According to r²SCAN, hexagonal Ni2InSb [P-6m2] has a mean density of states in a window of roughly ±0.2 eV centred on E_F of 0.521 states/eV per atom, a mean Fermi velocity ⟨v_F⟩ of 6.541 10⁵ m/s, a direction-averaged Drude plasma frequency of 6.354 eV, an in-plane Drude plasma frequency of 7.209 eV, an intraband plasma energy for polarisation parallel to the c axis of 4.146 eV and a mean ρ_0 × λ over crystal directions of 9.347 10⁻¹⁶ Ω m².
According to r2SCAN+rVV10, triclinic Li2ReBr4Cl2 [P-1] (remark: not the ground state; doubtful) has an electron effective mass of 2.00 m0.
According to PBEsol, trigonal Ru3Ir2Ag [P3m1] has a ρ(300 K) of 13.7 uOhm cm.
According to HISS+SOC, monoclinic HgIn2PbBr4 [C2/m] has an atomic volume of 33.7 Å³ per atom.
According to PBEsol, Ba2MgS2Cl2 [I4/mmm] has a direction-averaged hole mass m_h (harmonic mean) of 0.790 m0, a shear modulus (VRH average) of 19.17 GPa, a VRH Young's modulus of 49.90 GPa, a C11 of 81.88 GPa, a C12 of 20.19 GPa and a C13 of 24.40 GPa.
According to EAM (force field), CsCl-type NiAl (-1% uniaxial strain along [110]) has an atomic volume of 11.3 Å³ per atom. When unstrained NiAl (Pm-3m) is measured, the volume is 11.96 Å³/atom (diffraction).
At the PET-MAD-S 1.6 (machine-learned potential) level, trigonal In3NAs2 [P3m1] (-2% biaxial strain in the (10-10) plane) shows an atomic volume of 23.3 Å³ per atom.
At the SevenNet-0 (machine-learned potential) level, rhombohedral NaBiZr2O6 [R3] shows a C44 of 52.24 GPa, a polycrystalline Poisson's ratio ν (Hill average) of 0.268, a speed of sound (longitudinal, polycrystalline) of 5.311 km s⁻¹, a v_t (polycrystal) of 2.990 km s⁻¹ and a θ_D from the mean sound velocity of 409.4 K.
At the r²SCAN level, CdSnSe2 [P4/mmm] shows a softest optical mode frequency at q = 0 (negative if unstable) of 37.77 1/cm.
According to HISS, alpha-TiAu (+2.4% uniaxial strain along [001]) has an atomic volume of 16.7 Å³ per atom. Measurements on unstrained TiAu (Pm-3m) find a volume of 17.23 Å³/atom (diffraction).
At the MACE-MPA-0+D3(BJ) (machine-learned potential) level, Mg4SSe2Te [Pmm2] shows an atomic volume of 26.7 Å³ per atom.
At the MS1 level, ZrPdSn [P63/mmc] shows a formation energy per atom of -0.81 eV/atom.
At the SevenNet-0 (machine-learned potential) level, cubic K2TiRuO6 [Fm-3m] shows a bulk modulus of 169 GPa.
According to LC-ωPBE, monoclinic ZnMoO4 [P2/c] (-1.5% uniaxial strain along [001]) has a calculated band gap of 9.24 eV. Experimentally, ZnMoO4 (P2/c) has an optical gap of 3.17 eV (at an unstated temperature, by optical absorption, on a powder of microcrystals).
At the PBEsol level, orthorhombic Ga3PAs2 [Imm2] (remark: doubtful) shows a mean high-frequency relative permittivity of 12.65, an isotropic average of the lattice thermal conductivity tensor at 300 K of 33.09 W m⁻¹ K⁻¹, an average lattice thermal conductivity of the isotopically pure crystal at 300 K of 33.74 W m⁻¹ K⁻¹ and a zero-frequency electronic refractive index (directional average) of 3.557.
According to PET-MAD-S 1.6 (machine-learned potential), trigonal CsAg3Se2 [P-3m1] (remark: doubtful: it relaxed to a cell whose proportions differ from the given one's by over 8%) has an atomic volume of 32.8 Å³ per atom. In the lab, CsAg3Se2 (C2/m) shows a volume of 26.02 Å³/atom (diffraction).
According to r2SCAN+D3(BJ), KNaBaSn [F-43m] has an atomic volume of 34.9 Å³ per atom.
According to r²SCAN, rhombohedral In2Al2P3As [R3m] (+1% uniaxial strain along [0001]) has a calculated band gap of 1.23 eV.
At the r²SCAN level, cubic TaAgCu2 [Fm-3m] shows a formation energy per atom of 0.24 eV/atom.
At the HSE06 level, cubic Ba2SbAsO6 [Fm-3m] shows a density of 6.766 g/cm^3, a unit cell dimension a of 8.228 Å and a mean Sb–neighbor distance (6 nearest neighbors) of 2.245 Å.
According to PBEsol, RbCaCO3F [P-6m2] has a softest optical mode frequency at q = 0 (negative if unstable) of 29.84 1/cm, a mean high-frequency relative permittivity of 2.535, a zero-frequency electronic refractive index (directional average) of 1.592 and a birefringence n_∥ − n_⊥ relative to the optic axis of -0.126.
According to r²SCAN, MgPd2In [Fm-3m] (on the lattice of TiPd2In) has a mean nearest-neighbour distance of 2.772 Å and an average Mg-site bond length (8 nearest neighbors) of 2.772 Å.
According to HSE06, Sc2Co3Ga [R-3m] (+0.5% uniaxial strain along [1-100]) has a softest optical mode frequency at q = 0 (negative if unstable) of 92.54 1/cm.
At the LDA (VWN) level, orthorhombic W3NbC2N2 [Pmm2] shows a mean density of states in a window of roughly ±0.2 eV centred on E_F of 0.259 states/eV per atom.